- Cr4 La1 Mn3 O12 [No. 204]: HSE calculated direct band gap 3.37 eV
- high-temperature BaSiO3, wavelength: 184, thickness: 2000, diameter: 50, bias: 3, gap: HSE06, bands: semilocal: HSE06, with r²SCAN's spin-orbit correction calculated band gap energy E_g of the photodiode material 6.37 eV
- Ag1 As1 In2 Te2 [No. 119]: r²SCAN+rVV10 aa component of the lattice thermal conductivity tensor at 300 K (BTE with r2SCAN force constants) 2.31 W m-1 K-1, BTE-calculated b-direction phonon thermal conductivity κ_ph at 300 K in r2SCAN 2.31 W m-1 K-1, lattice thermal conductivity along [001] at 300 K obtained by solving the BTE with r2SCAN force constants 1.22 W m-1 K-1, phonon mean-free-path at a normalised accumulated thermal conductivity of 0.5 at 300 K (Peierls–Boltzmann equation, r²SCAN) 18.1 nm, isotopically pure average lattice thermal conductivity at 300 K (r2SCAN, BTE) 1.95 W m-1 K-1, r2SCAN BTE 4ph share of heat-carrying phonon scattering at T = 300 K 29.1 %
- As3 In5 S3 [No. 25]: r²SCAN+rVV10 crystallographic density D_x 4.83 g/cm3, energy relative to competing phases 55 meV/atom, E_coh per atom 3.37 eV per atom
- Mn1 Sb3 [No. 204]: r²SCAN enthalpy of formation -0.06 eV per atom
- Be2 Pt1 Ta2 [No. 127], (111) slab: r²SCAN workfunction 4.40 eV
- Ag3 Pd2 Sr1 [No. 191]: r²SCAN product λ⟨ω²⟩ of EPC constant and mean square phonon frequency 22.4 meV², α²F-weighted log-average phonon energy from r2SCAN, including any correction for SOC 9.3 meV
- Al1 Ru2 Sc1 [No. 225], (110) slab: r²SCAN surface energy per unit area 2.03 J m-2
- thortveitite-type Mg2As2O7 [No. 12]: r²SCANh enthalpy of formation -2.06 eV per atom
- Sc2 Si2 Zn1 [No. 12], (31-1) slab: r²SCAN surface energy per unit area 1.34 J m-2
- Cs4 O1 [No. 141], (211) slab: r²SCAN+rVV10 surface energy per unit area 0.04 J m-2
- chalcopyrite ZnSnP2 [No. 122]: Boltzmann equation in r²SCAN+rVV10 r2SCAN BTE coherent share of κ_lat at 300 K 0.42 %, ratio of maximum to minimum directional lattice thermal conductivity at 300 K from the Boltzmann transport equation with the r2SCAN functional 1.03, smallest eigenvalue of the κ_L tensor at 300 K (r2SCAN-BTE) 39.90 W m-1 K-1, average frequency-normalised phonon linewidth at 300 K (Boltzmann transport, r2SCAN) 0.34 %, orientation-averaged phonon thermal conductivity at 300 K from r²SCAN Boltzmann transport calculations 40.31 W m-1 K-1 [expt.: thermal conductivity 4.2 W/(m K) (polycrystal, 300 K, flash thermal diffusivity)]
- Cs2Zn3SnP4 [C222]: r²SCAN+rVV10 enthalpy of formation -0.43 eV per atom
- C4 Hf3 Mo1 [No. 166]: r²SCAN shear modulus 202 GPa, Young's modulus 485 GPa
- Pb1 Te4 Y2 [No. 10]: r²SCAN+rVV10 enthalpy of formation -1.31 eV per atom
- Ni4GaGe3 [Pmc21]: r²SCAN+rVV10 enthalpy of formation -0.30 eV per atom
- N1 Sc3 Zn3 [No. 227], (110) slab: r²SCAN surface energy per unit area 1.68 J m-2
- ScAlO3 perovskite [Pnma]: Boltzmann equation in r²SCAN r2SCAN BTE coherent share of κ_lat at 300 K 5.52 %, ratio of maximum to minimum directional lattice thermal conductivity at 300 K from the Boltzmann transport equation with the r2SCAN functional 1.16, smallest eigenvalue of the κ_L tensor at 300 K (r2SCAN-BTE) 10.87 W m-1 K-1, mean fractional phonon linewidth ⟨Γ/ω⟩ at T = 300 K from r²SCAN 1.2 %, orientation-averaged phonon thermal conductivity at 300 K from r²SCAN Boltzmann transport calculations 11.74 W m-1 K-1
- As1 S3 Tl3 [No. 8], (100) slab: r²SCAN+rVV10 surface energy per unit area 0.26 J m-2
- CdBe3Se4 [R3m]: r²SCAN crystallographic density D_x 4.78 g/cm3, energy relative to competing phases 93 meV/atom, E_coh per atom 3.62 eV per atom
- layered perovskite K2La2Ti3O10: r²SCAN net magnetization 0.00 μB per atom
- Cu2 Ga2 S1 Se3 [No. 5]: ensemble Monte Carlo (on r²SCAN's valleys corrected by HSE06) relative decrease in electron velocity between the peak-velocity field and twice that field 32 %, electron peak velocity v_peak 1.80 10⁷ cm/s, E-field to attain 90% of max. electron velocity 12 kV/cm, electron mobility parallel to the electric field (Monte Carlo) 1900 cm2/V·s, electron peak-velocity field 16 kV/cm, ensemble-averaged electron energy at a field strength of 100 kV/cm 0.782 eV
- breyite (CaSiO3) [No. 2]: HSE06, on the structure from r²SCAN, of the electrons alone, at long wavelengths HSE06 refractive index 1.649, HSE06-calculated refractive-index anisotropy Δn 0.031 [expt.: refractive index 1.61 (wollastonite, at 589 nm, anisotropic crystal), size of the birefringence 0.0135 (wollastonite, single crystal, average value for the natural mineral)]
- ZrTi2N [Cmmm]: anisotropic Eliashberg theory in r²SCAN anisotropic Eliashberg T_c (r2SCAN, with any spin-orbit correction) 0.0 K
- Cd2 Hg1 Mg1 S4 [No. 121]: r²SCAN+rVV10 largest eigenvalue of κ_lat (r2SCAN, phonon BTE, T = 300 K) 2.10 W m-1 K-1
- 1T-PdTe2, start: r²SCAN: G₀W₀@r²SCAN quasiparticle renormalization factor Z at E_F from G₀W₀ on top of r²SCAN 0.74, reduction in band dispersion at E_F by G₀W₀ corrections to r²SCAN -5 %, width of the occupied bands in r²SCAN-based single-shot GW 6.31 eV
- Cu1 Pt3 Zn4 [No. 139]: r²SCAN V/N 13.8 Å^3/atom
- CrB-type NiB: r²SCAN net magnetization 0.00 μB per atom
- Bi1 O4 Ta1 [No. 52]: DD-r²SCANH with spin-orbit coupling calculated bandgap 4.71 eV [expt.: Bi1 O4 Ta1 (phase not stated): band gap 2.7 eV]
- Ca3 Mo2 O7 [No. 9]: r²SCAN+U+rVV10 relative weight of four-phonon processes in the scattering of heat-conducting phonons at 300 K (r2SCAN+U Boltzmann transport) 4.0 %, Λ_50 (r2SCAN+U phonon BTE, 300 K) 41.8 nm
- CuAlGeS4 [I-4]: r²SCAN with the gap of HSE06, with independent particles largest principal refractive index at 1550 nm 2.43
- Ga2 Ge1 S1 [No. 122]: HSE calculated direct band gap 1.65 eV, calculated E_g (with SOC) 1.62 eV